## barium cuprate (Cmcm)
DFT-r2SCAN results
V/N: 16.2 Å³ per atom

## orthorhombic LuGaO3
DFT-r2SCAN results
V/N: 10.7 Å³ per atom

## Pt2SnSe6 (C2/m)
r2SCAN+rVV10 results
V/N: 23.5 Å³ per atom

## Ag3SbF12 (P-1)
DFT-r2SCAN results
V/N: 14.7 Å³ per atom

## BaSrZnWO6 (F-43m)
DFT-r2SCAN results
V/N: 13.0 Å³ per atom

## Ba8Sb4H2O (I4/mmm)
r2SCAN+rVV10 results
V/N: 33.8 Å³ per atom

## Y2HfS5 (Pnma)
DFT-r2SCAN results
V/N: 20.3 Å³ per atom
observed: volume = 19.96 Å³/atom (diffraction)

## S12A7 (I-4)
DFT-r2SCAN results
V/N: 15.8 Å³ per atom

## LiSrNiF6 (P-31c)
r2SCAN+U results
V/N: 13.2 Å³ per atom

## Cs2Pt3Se4 (Fmmm)
r2SCAN+rVV10 results
V/N: 28.5 Å³ per atom

## alpha-AgSbS2 (C2/c)
DFT-r2SCAN results
V/N: 24.3 Å³ per atom
observed: volume = 23.17 Å³/atom (diffraction)

## LuCu6O8 (Fm-3m)
DFT-r2SCAN results
V/N: 12.9 Å³ per atom